First-principles data

Compound; Space group; System; Functional; Remark; Result; measured
Hf₃S₅Se; R3, No. 146; -; DD-PBE0; -; calculated minimum direct band gap 2.263 eV; Hf3S5Se (alloy, P-3m1): band gap 1.73 eV (300 K, optical absorption edge)
SnHf₂SiO₈; Cmmm, No. 65; fixed SnGe₂SiO₈ cell; HSE06; -; calculated minimum direct band gap 4.181 eV; -
open-framework Si (Si24); -; uniaxial [010] strain of +1.6%, laterally clamped; HSE06; -; "calculated minimum direct band gap 1.166 eV; E(ε) − E(0) 3.551 meV/atom; stress along the uniaxial loading direction (positive for tension) 3.246 GPa"; unstrained Si (Cmcm): smallest direct gap 1.51 eV (single crystal, optical absorption)
Ga₄BAs₅; I4̄, No. 82; -; GLLB-SC; -; calculated minimum direct band gap 1.551 eV; -
NaYIn₂Cl₆; R3, No. 146; -; DD-PBE0; -; calculated minimum direct band gap 5.658 eV; -
Sr₆S₅Se; C2/m, No. 12; +2.25% isotropic strain within the (001) plane; HSE06; -; "calculated minimum direct band gap 3.776 eV; E(ε) − E(0) 7.956 meV/atom; average of the two in-plane principal stresses (tension taken as positive) 1.969 GPa"; -
CaF₂; Fm3̄m, No. 225; +2.25% shear deformation between [110] and [001]; vdW-DF3-opt1; -; calculated minimum direct band gap 7.468 eV; unstrained CaF2 (Fm-3m): smallest direct gap 12.1 eV (far-UV reflectance)
Ba₂InO₃Cl; P4/nmm, No. 129; -; DD-RSH-CAM; -; calculated minimum direct band gap 5.537 eV; -
NbPtGa; F4̄3m, No. 216; +2% strain applied along the [001] axis; PBEsol; -; calculated minimum direct band gap 0.372 eV; -
3R-MoSe₂; -; -2% strain applied along the [112̄0] axis; M11; -; calculated minimum direct band gap 6.164 eV; unstrained MoSe2 (P63/mmc): smallest direct gap 1.57 eV (300 K, A exciton transition energy, exciton binding not added)
Sc₃InGa₂N₆; P3m1, No. 156; -; HSE06; -; calculated minimum direct band gap 2.147 eV; -
NaAgCdPbO₄; I4̄, No. 82; -; HSE06; doubtful; calculated minimum direct band gap 1.139 eV; -
Ge₂CN₄; Aea2, No. 41; -; RS-DDH; -; calculated minimum direct band gap 6.256 eV; -
Na₂TiTeO₆; R3̄, No. 148; -; WC; -; calculated minimum direct band gap 2.233 eV; -
KNaMg₂As₂; P4mm, No. 99; -; HSE06; -; calculated minimum direct band gap 1.700 eV; -
InGa₂P₃; I4̄m2, No. 119; -3% isotropic strain within the (001) plane; HSEsol; -; calculated minimum direct band gap 2.129 eV; -
NaAg2TlCl6; R3; -; RS-DDH; -; calculated minimum direct band gap 2.780 eV; -
kesterite Cu₂ZnGeS₄; -; -3% isotropic strain within the (110) plane; rev-vdW-DF2; -; calculated minimum direct band gap 0.437 eV; unstrained Cu2ZnGeS4 (I-4): band gap 2.25 eV (single crystal, spectroscopic ellipsometry at room temperature)
NbFe₂In; Fm3̄m, No. 225; +2% biaxial strain in (110), no Poisson relaxation; HSE06; -; "calculated minimum direct band gap 1.620 eV; E(ε) − E(0) 16.93 meV/atom; average of the two in-plane principal stresses (tension taken as positive) 9.226 GPa"; -
Ca₄H₆BrCl; C2/m, No. 12; +1.5% biaxial strain in (010), no Poisson relaxation; r²SCAN; -; calculated minimum direct band gap 2.402 eV; -
ZnCd₂Al₃Bi₃Te₃; Cm, No. 8; -; HSE12; -; calculated minimum direct band gap 0.938 eV; -
4H-SnS2; P63mc; +1.5% biaxial strain in the (0001) plane; HSE06+D3(BJ); -; calculated minimum direct band gap 2.385 eV; unstrained SnS2 (CdI2 type (C6), P-3m1): smallest direct gap 2.88 eV (direct transition, optical absorption)
BaSO3; P21/m; -; HSE06; -; calculated minimum direct band gap 5.926 eV; -
Al3NPAs; Imm2; -; BLYP; -; calculated minimum direct band gap 0.562 eV; -